DFT results

compound & space group & case & theory & result & lab value \\
\hline
PZT 75/25 & Cm & - & MACE-MPA-0 (machine-learned potential) & formation energy -2.56 eV/atom & - \\
6H-carborundum & - & - & HSE12s & calculated widest gap near the Fermi level 2.941 eV; calculated gap between filled and empty levels 2.941 eV & band gap 3.0 eV (6H, 298 K) \\
SrPd₂InSn & - & (100) film, approximately 9 Å thick, indexed in the unit cell of the ordered structure & vdW-DF2 & work function 4.09 eV & - \\
pseudo-scheelite CsO₄I & - & - & HSE06 & lattice constant a 5.994 Å; lattice constant b 6.149 Å; lattice constant c 14.64 Å; density 3.985 g/cm³; mean distance to the nearest neighbour 1.991 Å; shortest distance between two atoms 1.762 Å & a = 5.863, b = 6.035, c = 14.377 Å (diffraction, on the paper's own axes), density 4.259 g/cm³ (288 K) \\
CuAg₃Hg₂Sn₂S₄Se₄ & P1 & - & PET-OMAD-S (machine-learned potential) & shear modulus (Hill average) 14.54 GPa; Young's modulus (Hill average) 40.13 GPa; highest zone-centre vibration of the computed cell 314.4 cm⁻¹; energy of mixing from Cu2HgSnS2Se2 and Ag2HgSnS2Se2 in the P1 structure 6.862 meV/atom; Poisson's ratio (Hill average) 0.380; longitudinal speed of sound in a polycrystal 3.483 km/s & - \\
NaCrF₆ & Fm3̄m & point defect Ca_Na, site fraction 1/4 & BLYP & spin polarisation near the Fermi level 99.90 %; net spin moment of the cell 5 μB; largest spin moment on one atom 1.225 μB & - \\
Zr₃N₂ & R3̄c & point defect Bᵢ (q = 0), 30-atom supercell, N-rich conditions & PBEsol & formation energy -0.52 eV & - \\
SrMgO₂ & P3₁21 & - & rigid-ion Morse (force field) & elastic constant C44 20.72 GPa; highest zone-centre vibration of the computed cell 665.0 cm⁻¹; Poisson's ratio (Hill average) 0.377; longitudinal speed of sound in a polycrystal 5.298 km/s; transverse speed of sound in a polycrystal 2.357 km/s; elastic Debye temperature 315.8 K & - \\